Calculated properties

| crystal | symmetry | system | functional | remark | theoretical band gap [eV] | measured |
|---|---|---|---|---|---|---|
| BiFeSc<sub>4</sub> | C2/c | - | HSE06 | - | 0.0 | - |
| 16H polytype of CdI<sub>2</sub> | P6<sub>3</sub>mc | - | rev-vdW-DF2 | - | 2.2 | CdI2 (phase not stated): band gap 3.5 eV |
| LaRuSbO6 | P312 | (11-20) surface, 7.9 Å film | HSE06 | - | 1.8 | - |
| orthorhombic SiAs2 | Pbam | sheet, 1 layer | HSE06+D3 | - | 2.1 | - |
| InAl2As3 | Cc | (010) surface, 12.3 Å film | HSE03 | - | 1.6 | - |
| AsB<sub>5</sub>P<sub>2</sub>Sb<sub>2</sub> | Imm2 | (0 1 0) surface, 3.4 Å film | HISS | - | 1.8 | - |
| La<sub>2</sub>LuO<sub>6</sub>Sc | P3m1 | (11-20) surface, 5.6 Å film | sX-LDA | - | 3.6 | - |
| Cu<sub>3</sub>InO<sub>2</sub> | Cmce | (1 1 0) surface, 6.9 Å film | HSE06 | - | 1.1 | - |
| Y2NiIn | - | (110) film, about 7 Å thick (on the ordered crystal's own axes), with Ga for the outermost In | r²SCAN | - | 0.0 | - |
| AsNi<sub>5</sub>Si | P4/mmm | - | OFR2 | - | 0.0 | - |
| C<sub>8</sub>HfTa<sub>2</sub>W<sub>4</sub>Zr | P-1 | - | PBEsol | - | 0.0 | - |
| YCuZn | P-62m | - | r2SCAN+SOC | - | 0.0 | - |
| Al<sub>4</sub>Se<sub>3</sub>TeZr<sub>4</sub> | I4mm | - | SCAN+rVV10 | - | 0.0 | - |
| HfSi<sub>2</sub> | - | (0001) surface slab, about 11 Å thick, with Nb for the outermost Hf | HSE06 | - | 0.0 | - |
| tetragonal TlS | I4/mcm | - | HSE06 | - | 1.3 | band gap 1.1 eV (single crystal) |
| Sc4FeGa | C2/c | - | HSE06 | - | 0.0 | - |
| Br<sub>3</sub>CsMn | P6<sub>3</sub>/mmc | - | MS1 | not the ground state | 2.0 | - |
| Ge<sub>3</sub>HfPd<sub>3</sub>Sc<sub>2</sub> | Amm2 | (0 1 0) surface, 11.6 Å film | HSE06 | - | 0.0 | - |
| CaMgPSbSr | Cmc2<sub>1</sub> | - | PBEsol+D3 | - | 0.8 | - |
| SSbSc<sub>2</sub> | R3m | (11-20) surface, 3.7 Å film | HSEsol | - | 0.0 | - |
| Nb4N5 | I4/m | - | SCAN | - | 0.0 | - |
| Ge<sub>3</sub>Se<sub>2</sub>Sn<sub>2</sub>Te<sub>3</sub> | R3m | (11-20) surface, 6.3 Å film | rMS-RPBEl | - | 0.7 | - |
| Ge<sub>3</sub>Si<sub>3</sub>VW<sub>2</sub> | I4mm | (1 1 0) surface, 4.6 Å film | HSE06 | - | 0.0 | - |
| InSbTe3 | Pnma | sheet, 3 layers | HISS | - | 1.1 | - |
| BaGaMnPd | Cm | - | PBEsol+DMFT | - | 0.0 | - |
| PtS2 | Pbca | sheet, 3 layers | sX-LDA | - | 2.1 | PtS2 (1T layered, P-3m1): band gap 1.03 eV (few layers, film, 3.8 nm, 77 K, STS) |
| LaRhSn | P-62m | (10-10) surface, 12.8 Å film | PBEsol | - | 0.0 | bulk LaRhSn (P-62m): band gap 0 eV (a metal, no gap) |
| Ag<sub>2</sub>CuIn<sub>4</sub> | C2/m | (0 0 1) surface, 16.2 Å film | PBEsol | - | 0.0 | - |
| YScTa2N4O2 | Cm | - | HSE06 | - | 1.7 | - |
| AuCuRhZn | F-43m | (1 1 0) surface, 4.3 Å film | HSE12s | - | 0.0 | - |
| AsAuBi<sub>2</sub> | - | (11-20) surface slab, about 10 Å thick (on the ordered crystal's own axes), with Ni for the outermost Au | HSE06 | - | 0.0 | - |
| CdTe<sub>3</sub>Zn<sub>2</sub> | Cmc2<sub>1</sub> | (1 0 0) surface, 6.6 Å film | HISS | - | 3.2 | - |